How well do first-principles methods describe FeNb3S6 (P6322)?

Density: calculated: r2SCAN 4.9 g/cm³ | experiment: 4.99 g/cm³ (X-ray); 4.98 g/cm³ (edgarite)
Volume: calculated: r2SCAN 17.86 Å³/atom | experiment: 17.53 Å³/atom (diffraction)